Calculated properties

HfZrAs4 (Pmn21); DFT (PBEsol); unit-cell edge length a: 3.661 angstrom; lattice parameter b: 6.757 angstrom; length of lattice vector c: 8.965 angstrom
Cd2SSe (R-3m), Te substituting for Se, 1 in 7; DFT (PBE); unit-cell edge length a: 3.998 angstrom; length of lattice vector c: 19.62 angstrom; doped-site bond distance d_avg, averaged over the 6 nearest neighbours: 2.972 angstrom; volumetric strain based on volume per atom: 1.754 %
Mo2Se2TeS, tin incorporated on the molybdenum sublattice (next to 2 Mo, 2 S, 3 Se and 1 Te) in a sheet, 1 of 12 replaced; DFT (PBE); unit-cell edge length a: 6.741 angstrom; lattice parameter b: 7.000 angstrom; height difference Δz between the highest and lowest atoms: 3.778 angstrom; doped-site bond distance d_avg, averaged over the 8 nearest neighbours: 2.914 angstrom; relative change in area per atom: 4.095 %
LaYNb2O8 (C2), H substituting for O (site 1 of 4), 12.5% H; DFT (PBEsol); unit-cell edge length a: 7.052 angstrom; d_avg (doped site to nearest atom): 1.906 angstrom; volumetric strain based on volume per atom: -0.499 %
Ga3P2Sb (P3m1), Ge substituting for P (site 4 of 4), 1 in 12; DFT (PBE); unit-cell edge length a: 4.032 angstrom; length of lattice vector c: 20.29 angstrom; doped-site bond distance d_avg, averaged over the 4 nearest neighbours: 2.459 angstrom; volumetric strain based on volume per atom: 0.226 %
ZnHgSTe (No. 160); r2SCAN meta-GGA; unit-cell edge length a: 4.265 angstrom; length of lattice vector c: 20.68 angstrom; density: 6.506 g cm⁻³; mean distance to the closest neighbouring atom: 2.464 angstrom; mean separation ⟨d⟩ between zinc and its 4 closest neighbors: 2.548 angstrom
fcc In; DFT (PBE); unit-cell edge length a: 4.768 angstrom; density: 7.037 g cm⁻³; mean distance to the closest neighbouring atom: 3.371 angstrom; minimum distance between any two atoms: 3.371 angstrom [measured: In (face-centred tetragonal, I4/mmm): density 7.31 g/cm³ (293 K)]
NbMoN2 (Pmm2), C substituting for N (next to 2 Mo and 4 Nb), 25% C; r2SCAN meta-GGA; unit-cell edge length a: 2.838 angstrom; lattice parameter b: 2.935 angstrom; length of lattice vector c: 5.064 angstrom; doped-site bond distance d_avg, averaged over the 6 nearest neighbours: 2.207 angstrom; volumetric strain based on volume per atom: 0.932 %
W3Ge2Si4 (C2/m); DFT-LDA; unit-cell edge length a: 7.903 angstrom; lattice parameter b: 4.563 angstrom; length of lattice vector c: 7.905 angstrom; density: 10.88 g cm⁻³; mean distance to the closest neighbouring atom: 2.594 angstrom; β angle of the conventional unit cell: 120.0 deg
tetragonal SrZrO3 (I4/mcm); DFT (PBEsol); unit-cell edge length a: 5.744 angstrom; length of lattice vector c: 8.332 angstrom; density: 5.481 g cm⁻³; mean distance to the closest neighbouring atom: 2.187 angstrom; mean separation ⟨d⟩ between zirconium and its 6 closest neighbors: 2.087 angstrom [measured: a = 5.85, c = 8.295 Å (tetragonal, high-temperature form, above 900 C), density 5.3 g/cm³ (tetragonal perovskite, 1173 K, theoretical density)]
Zr3HfO8 (Pmm2), Y substituting for Zr (site 1 of 2), 1 in 6; DFT (PBEsol); unit-cell edge length a: 3.612 angstrom; lattice parameter b: 7.244 angstrom; length of lattice vector c: 5.159 angstrom; doped-site bond distance d_avg, averaged over the 4 nearest neighbours: 2.239 angstrom; volumetric strain based on volume per atom: 2.094 %
MoWO6 (P4/mmm); DFT (PBE); unit-cell edge length a: 5.400 angstrom; length of lattice vector c: 3.818 angstrom
W3S5Se (No. 8), molybdenum incorporated on the tungsten sublattice (next to 5 S and 1 Se), 1 of 9 replaced; PBE+D3(BJ); unit-cell edge length a: 12.36 angstrom; lattice parameter b: 3.178 angstrom; length of lattice vector c: 9.554 angstrom; doped-site bond distance d_avg, averaged over the 6 nearest neighbours: 2.429 angstrom; volumetric strain based on volume per atom: -0.099 %
BaSiN2 (No. 64); DFT (PBEsol); unit-cell edge length a: 5.615 angstrom; lattice parameter b: 11.38 angstrom; length of lattice vector c: 7.582 angstrom; density: 5.302 g cm⁻³; mean distance to the closest neighbouring atom: 2.002 angstrom; mean separation ⟨d⟩ between barium and its 6 closest neighbors: 2.865 angstrom [measured: a = 5.605, b = 11.361, c = 7.585 Å (150 K, diffraction, on the paper's own axes)]
CdV2O6 (cadmium vanadium oxide) (No. 12); r2SCAN meta-GGA; unit-cell edge length a: 9.883 angstrom; lattice parameter b: 3.601 angstrom; length of lattice vector c: 7.082 angstrom; density: 4.200 g cm⁻³; mean distance to the closest neighbouring atom: 1.771 angstrom; β angle of the conventional unit cell: 103.2 deg [measured: a = 9.37, c = 6.955 Å (powder X-ray diffraction, on the paper's own axes), density 4280 kg/m³]
ordered Ge0.875Si0.125 (No. 146); DFT-LDA; unit-cell edge length a: 9.661 angstrom; length of lattice vector c: 5.944 angstrom